Simulation summary

1. Li₈GeO₆ (space group P6₃cm, no. 185): GGA-PBE calculated electronic band gap 3.7 eV
2. Ta3Al (space group Pm-3n): PET-OMAD-S (machine-learned potential) volume per atom 17 A^3/atom
3. Sn₅S₂SeTe₂ (space group I4mm, no. 107), at 3 GPa: PET-OMat-S (machine-learned potential) volume per atom 27 A^3/atom
4. Sc₃Mn₃Ge₂Si (space group P6̄2m, no. 189): GGA-PBE volume per atom 16 A^3/atom
5. PbBeS₂ (space group I4/mcm, no. 140): PET-OMat-S (machine-learned potential) lowest Γ-point phonon frequency excluding acoustic modes (imaginary reported as negative) -57.89 cm^-1
6. VO₂ (space group P3̄m1, no. 164): DFT-LDA volume per atom 10 A^3/atom; vs measured: VO2 (P21/c): volume = 9.79 Å³/atom (diffraction)
7. Ag₆Cl₅I (space group Cmmm, no. 65): GGA-PBEsol calculated minimum direct band gap 2.258 eV
8. W₂ReO₉ (space group Cmmm, no. 65): DFT-LDA volume per atom 13 A^3/atom
9. NiIn₂ (space group P3̄m1, no. 164): GGA-PBE density of states within about 0.2 eV of the Fermi energy 0.679 states/eV per atom, avg. Fermi velocity v_F 5.674 10⁵ m/s
10. antifluorite Na₂Se: GGA-PBEsol volume per atom 26 A^3/atom; vs measured: volume = 26.31 Å³/atom (diffraction)
11. CsCuCl₃ (space group C222₁, no. 20), -0.5% biaxial strain in the (001) plane: BLYP+D3 E_strain 0.218 meV/atom, average in-plane normal stress (+ tensile, − compressive) -0.250 GPa
12. WMoO₆ (space group Pmc2₁, no. 26), +0.5% biaxial strain in the (001) plane: rev-vdW-DF2 longest O–neighbour distance in the first coordination sphere 2.058 Å, lattice strain Δd/d_0 of the (001) planes -0.784 %